First-principles data

Calculations on the (100) face of IrPtO<sub>4</sub> (iridium platinum oxide) (space group P-42<sub>1</sub>m) (6.9 Å thick film) with PBE yield an electronic density of states near the Fermi level (within about 0.2 eV) of 0.833 states/eV per atom.
With optB86b-vdW, we obtain for the point defect B<sub>C</sub> (next to 6 Hf) in Hf<sub>3</sub>TaC<sub>4</sub> (hafnium tantalum carbide) (space group R-3m) (1 out of 16) an electronic density of states near the Fermi level (within about 0.4 eV) of 0.222 states/eV per atom.
With SevenNet-0 (machine-learned potential), we obtain for Rh<sub>3</sub>Co<sub>4</sub>Ru<sub>5</sub> intermetallic (space group C2) a heat of formation of 0.13 eV per atom.
With LDA, we obtain for the point defect Au<sub>Hg</sub> (site 1 of 3) in Cd<sub>3</sub>Hg<sub>3</sub>Se<sub>2</sub>Te<sub>4</sub> (space group P1) (1 out of 6) (remark: doubtful: it includes the strain energy of another functional's geometry) a substitution energy of 0.59 eV.
With PBE, we obtain for a freestanding sheet of W<sub>4</sub>Te<sub>5</sub>Se<sub>3</sub> (remark: doubtful) an E<sub>vac</sub> − E<sub>VBM</sub> of 4.68 eV.
Calculations on Cl replacing S (site 4 of 4) in ReMo3S8 (space group Pmm2) (Cl doping level: 6.25%) with LDA (remark: doubtful: the average over energy may be far from the value at the Fermi level itself, and can even change the other way) yield an electronic density of states near the Fermi level (within about 0.4 eV) of 0.350 states/eV per atom.
Calculations on the (11-20) surface of NaGeN (space group P63mc) (9.3 Å film) with HSE06 yield a calculated minimum direct band gap of 1.630 eV.
With PBE, we obtain for the neutral point defect V<sub>O</sub> (site 3 of 3) in GeSi<sub>3</sub>O<sub>8</sub> (space group Cmmm) (pure-element reservoirs, 24-atom supercell) an E<sub>f</sub> of 6.02 eV.
With PBEsol, we obtain for C11b Hf<sub>2</sub>Cu (ε<sub>biaxial</sub> = -1%, strain plane (001)) a unit-cell parameter a of 3.103 Å and a lattice parameter c of 11.20 Å. Measurements on unstrained Hf2Cu (MoSi2 type, I4/mmm) find a = 3.17, c = 11.133 Å.
Calculations on CuP2 (space group P21/c) with HSE06 yield a calculated bandgap energy of 1.46 eV. Experiment gives CuP2 (P21/c) a band gap of 1.51 eV (optical absorption edge at room temperature).
With PBEsol, we obtain for the neutral point defect V<sub>Zn</sub> (site 2 of 2) in CdZn<sub>2</sub>O<sub>3</sub> (cadmium zinc oxide) (space group P6<sub>3</sub>mc) (supercell of 36 atoms) (remark: doubtful: the moment doesn't fit the electron count, so bands are partly filled on this k-mesh) a total spin moment m<sub>s</sub> of the cell of 0.882 μB and a maximum spin magnetic moment on a single atom of 0.221 μB.
With LDA, we obtain for the neutral point defect V<sub>Mo</sub> (site 1 of 2) in MoN (molybdenum nitride) (space group P6<sub>3</sub>/mmc) (supercell of 32 atoms) a mean outward NN displacement Δr around the defect of 0.029 Å and a maximum host-atom displacement of 0.162 Å.
Calculations on the VGe<sub>2</sub>Sb(11-20) surface (space group R3m) (3.6 Å thick film) with PBEsol yield a surface energy γ of 0.77 J m-2.
Calculations on ScPd<sub>5</sub>I<sub>2</sub> (scandium palladium iodide) (space group I4/mmm) with LDA yield an electronic density of states near the Fermi level (within about 0.2 eV) of 0.442 states/eV per atom.
Calculations on rock-salt ZrN (space group Fm-3m) with SevenNet-0 (machine-learned potential) yield a volume of 12.3 Å³ per atom. In experiments on it, the volume is 11.99 Å³/atom (diffraction).
Calculations on the (010) face of SnPb<sub>2</sub>Mg<sub>3</sub>Se<sub>6</sub> (tin lead magnesium selenide) (space group C2/m) (6.2 Å thick film) with r2SCAN yield an E<sub>vac</sub> − E<sub>VBM</sub> of 3.99 eV.
Calculations on the (001) face of NaBiO<sub>2</sub> (sodium bismuth oxide) (space group C2/c) (9.6 Å thick film) with PBE yield an E<sub>vac</sub> − E<sub>VBM</sub> of 4.54 eV.
Calculations on the point defect Cd<sub>Cu</sub> in CuInSTe (space group R3m) (1 out of 7) with r2SCAN yield a unit-cell parameter a of 4.270 Å, a lattice parameter c of 20.32 Å, a mean dopant–neighbour distance over the 4 closest atoms of 2.736 Å and a ΔV/V (per-atom volumes) of 3.154 %.
With PBEsol, we obtain for the (11-20) face of CoPd intermetallic (space group P-6m2) (6.6 Å thick film) a magnetic moment of 1.11 μB per atom.
With PET-OMAD-S (machine-learned potential), we obtain for In2Al3P2As3 (space group R3m) a volume of 23.9 Å³ per atom.
Calculations on K3NaTeSeO6 (space group P3) with r2SCAN+D3(BJ) yield a heat of formation of -1.68 eV per atom.
Calculations on a freestanding sheet of InSb (indium antimonide) (space group P4/nmm) (3 layers thick) with PBE+D3(BJ) (remark: doubtful: the k-mesh, or the interpolation on it, may be too coarse) yield an electronic density of states near the Fermi level (within about 0.2 eV) of 0.269 states/eV per atom.
Calculations on orthorhombic FeB<sub>4</sub> with SCAN yield an electronic density of states near the Fermi level (within about 0.4 eV) of 0.332 states/eV per atom.
With MACE-MPA-0+D3(BJ) (machine-learned potential), we obtain for a freestanding sheet of ScSbSe<sub>2</sub>Te (space group R3m) (2 layers thick) a cleavage energy E<sub>cl</sub> of 0.51 J m-2.
With PBEsol, we obtain for the L12 Fe<sub>3</sub>Ge(111) surface (4.1 Å thick film) a magnetic moment of 1.70 μB per atom.
Calculations on a film, in (010) orientation, of Pt<sub>2</sub>GeSi (film thickness ~12 Å, plane indexed on the ordered lattice) with optB88-vdW yield an electronic density of states near the Fermi level (within about 0.2 eV) of 0.456 states/eV per atom.
With PBE, we obtain for Hg substituting for In in AgInOSe (space group I212121) (25% Hg) an electronic density of states near the Fermi level (within about 0.4 eV) of 0.310 states/eV per atom.
Calculations on a freestanding sheet of In<sub>4</sub>Ga<sub>4</sub>SeS<sub>3</sub>Te<sub>4</sub> with PBE (remark: doubtful) yield an E<sub>vac</sub> − E<sub>CBM</sub> of 3.86 eV.
With HSE06@PBE, we obtain for the antifluorite Li<sub>2</sub>Se(111) surface (17.4 Å thick film) an E<sub>vac</sub> − E<sub>VBM</sub> of 5.12 eV.
With PBEsol, we obtain for the chalcopyrite NaPN<sub>2</sub>(110) surface (8.8 Å thick film) a surface energy γ of 1.53 J m-2.
With rSCAN, we obtain for the (001) face of Li<sub>2</sub>PtF<sub>6</sub> (lithium platinum fluoride) (space group P4<sub>2</sub>/mnm) (13.7 Å thick film) an E<sub>vac</sub> − E<sub>CBM</sub> of 4.68 eV.
With LDA, we obtain for WMoTe<sub>4</sub> (tungsten molybdenum telluride) (space group Pmmn) a volume of 24.4 Å³ per atom.